Simulation summary

| crystal | symmetry | system | theory | remark | result | expt. |
|---|---|---|---|---|---|---|
| MnO | I-4m2, no. 119 | - | DFT-PBEsol | - | volume 12 Å³/atom | MnO (Fm-3m): volume = 10.98 Å³/atom (diffraction) |
| ordered AlP0.5As0.5 | R3m, no. 160 | (0001) plane strained biaxially by +1.5% | RPBE | - | volume 23 Å³/atom | - |
| SnSe | - | sheet, with the lattice vectors of PbSe | DFT-HSE06 | - | theoretical band gap 1.4 eV | - |
| InN | P-6m2, no. 187 | - | LAK | - | volume 13 Å³/atom | InN (P63mc): volume = 15.39 Å³/atom (diffraction) |
| chalcopyrite CuGaSe2 | I-42d | - | PBEsol0 | - | theoretical band gap 1.9 eV | band gap = 1.67 eV (chalcopyrite) |
| Be2BiCl | P3m1, no. 156 | - | LDA (VWN) | - | density of states within about 0.2 eV of the Fermi level 0.181 states/eV per atom | - |
| In2TeP | Imma, no. 74 | P = 4 GPa | PBE+D3(BJ) | - | density of states within about 0.2 eV of the Fermi level 0.188 states/eV per atom | - |
| tetragonal CsAuCl3 perovskite | I4/mmm, no. 139 | +2.4% [001] uniaxial strain | HSE06@PBE | - | theoretical smallest direct gap 1.173 eV | - |
| MgCdZn4O6 | P2/m, no. 10 | (001) plane strained biaxially by -0.8% | DFT-r2SCAN | - | theoretical smallest direct gap 1.680 eV | - |
| ordered ZnS0.25Se0.5Te0.25 | Amm2, no. 38 | - | PBE+D3(BJ) | - | mean electron effective mass 0.12 m_e | - |
| GaSe | - | sheet | DFT-r2SCAN | - | lattice constant a 3.770 Å; mean distance to the nearest neighbour 2.453 Å; height between the outermost atoms 4.760 Å | - |
| ordered Hf0.5Zr0.5O2 | Pc, no. 7 | +0.5% [100] uniaxial strain | PBE0@PBE | - | theoretical band gap 6.4 eV | - |
| ordered Mg0.8Cd0.2O | I4/m, no. 87 | - | DFT-r2SCAN | - | formation energy -2.6 eV/atom | - |
| Mg2Hg4S5Se | P3m1, no. 156 | - | DFT-PBE | doubtful | formation energy -0.5 eV/atom | - |
| FeAlNAs | P3m1 | - | DFT-HSE06 | not the ground state | net magnetic moment 1.1 μB/atom | - |
| InSn5 | F222 | +2% biaxial strain in the (001) plane | DFT-PBE | - | density of states within about 0.2 eV of the Fermi level 0.527 states/eV per atom; energy relative to the unstrained cell 5.086 meV/atom; mean in-plane stress, positive in tension 1.386 GPa | - |